Calculations on silver tantalate (No. 167) (uniaxially strained by +3% along [11̄00]) with HSE06@PBE yield a computed band gap Eg of 3.74 eV.
Calculations on Ga₃InTe₄ (No. 156) with revTPSS yield a computed band gap Eg of 0.49 eV.
With RPBE, we obtain for a sheet of PtS₂Se₂Sn (ε_biax = +2.4% in plane) a computed band gap Eg of 1.16 eV.
Calculations on AlAuO₆Zr₂ (No. 25) (under 5 GPa pressure) with HSE06@PBE yield a computed band gap Eg of 1.95 eV.
Experimentally, SnS2 (P-3m1) has a band gap of 2.1 eV (n-type). With LDA+SOC, we obtain for tin disulfide (No. 137) a computed band gap Eg of 0.67 eV.
Calculations on Au5Cu3Sn8 (C2/m) (+0.75% biaxial strain in the (001) plane) with GGA-PBE yield a computed band gap Eg of 0.00 eV.
With rVV10, we obtain for Ge4S2TeSe (Pm) a computed band gap Eg of 0.73 eV.
Calculations on CdPbSeTe (No. 160) (+1.2% (101̄0) biaxial strain) with HSE06@PBE yield a computed band gap Eg of 0.42 eV.
With HSE03, we obtain for alpha-CdSO4 (Pmn21) a computed band gap Eg of 5.04 eV.
With HSE06, we obtain for AlGa₂In₂P₅ (No. 5) (Imm2 ordered phase) a computed band gap Eg of 2.10 eV.
With GGA-PBEsol, we obtain for a sheet of NbReS₄ a computed band gap Eg of 1.21 eV.
With LDA, we obtain for AgClPSb (No. 38) (under 4.5 GPa pressure) a computed band gap Eg of 0.00 eV.
With mBJ, we obtain for In₄N₅Y (No. 87) a computed band gap Eg of 1.45 eV.
Calculations on AgBiO₂ (No. 12) (uniaxially strained by +1.2% along [001]) with HSE06@PBE yield a computed band gap Eg of 2.28 eV.
Experimentally, PbCl2 (Pnma) has a band gap of 4.86 eV (orthorhombic, 5 K, from n=1 and n=2 excitons, assumed hydrogenic, exciton series). Calculations on orthorhombic lead(II) chloride with WC yield a computed band gap Eg of 3.73 eV.
Experimentally, TiSi2 (Fddd) at ambient pressure has a band gap of 0 eV (a metal, no gap). With LDA, we obtain for C54 TiSi2 (Fddd) (at 1.5 GPa) a computed band gap Eg of 0.00 eV.
Calculations on Ge₃O₈Si (No. 12) (+0.75% shear, axes [100] and [010]) with GGA-PBEsol yield a computed band gap Eg of 2.24 eV.
With TPSS, we obtain for Al₅As₂P₃ (No. 160) (uniaxially strained by +1% along [0001]) a computed band gap Eg of 1.34 eV.
With PBEsol0, we obtain for AlGaInP₃ (No. 156) (P3m1 configuration, 33% heteroatomic pairs) a computed band gap Eg of 2.63 eV.
When unstrained LaAlGe (I41md) is measured, the band gap is 0 eV (a metal, no gap). With GGA-PBE, we obtain for lanthanum aluminum germanide (No. 109) (uniaxial [110] strain of +1.5%, laterally clamped) a computed band gap Eg of 0.00 eV.
In experiments on YP (Fm-3m), the band gap is 1.0 eV. Calculations on YP (Fm-3m) with AM05 yield a computed band gap Eg of 0.00 eV.
Calculations on Ba₂SSe (No. 123) (+3.6% equibiaxial strain in (001), other strain components zero) with GW (G0W0 from LDA) yield a computed band gap Eg of 3.23 eV.
Calculations on GeSi₅ (No. 8) (-1.2% (001) biaxial strain) with PBE0@PBE yield a computed band gap Eg of 1.49 eV.
In experiments on unstrained In2O3 (cubic bixbyite, Ia-3), the band gap is 2.7 eV (single crystal, photoemission). With HSE06@PBE, we obtain for indium(III) oxide (No. 148) (+5.4% shear, axes [0001] and [112̄0]) a computed band gap Eg of 2.59 eV.